Computed values

HSE06@PBE gives N4Si2Zr in I-42d, no. 122 a calculated band gap of 4.20 eV. DFT (PBEsol) gives a (11-20)-oriented surface of C2Na2Pd in P-3m1, no. 164 (8.9 Å film) a surface energy of 0.44 J/m². DFT-LDA gives Ge2NiPd in Pmc21, no. 26 a density of states within about 0.2 eV of the Fermi level of 0.293 states/eV per atom. HSE06@PBE gives Pb3Si2GeCl18 in R32 a calculated band gap of 3.22 eV. In experiments on Nb4N5 (I4/m), a = 6.873, c = 4.298 Å (diffraction). DFT (PBE) gives Nb4N5 in I4/m a lattice constant a of 6.878 Å, a lattice constant c of 4.283 Å, a density of 7.240 g/cm³, a mean distance to the nearest neighbour of 2.112 Å and a shortest distance between two atoms of 2.083 Å. DFT (PBEsol) predicts that Co substituting for Cr in Mo3CrN4 in P-3m1 (1 in 4) has a lattice constant a of 2.819 Å, a lattice constant c of 10.94 Å, a mean distance from the doped site to its 6 nearest neighbours of 2.092 Å and a change in volume per atom of 0.449 %. DFT (PBE) gives a neutral Re interstitial in ReSTe in I-4m2, no. 119 (24-atom cell, from the pure elements) (remark: doubtful: it includes the strain energy of another functional's geometry) a formation energy of 4.84 eV. PET-OMat-S (machine-learned potential) gives Ga substituting for Ge (site 2 of 2) in HfZrGe2O8 in I-4 (1 in 4) a substitution energy of 1.43 eV.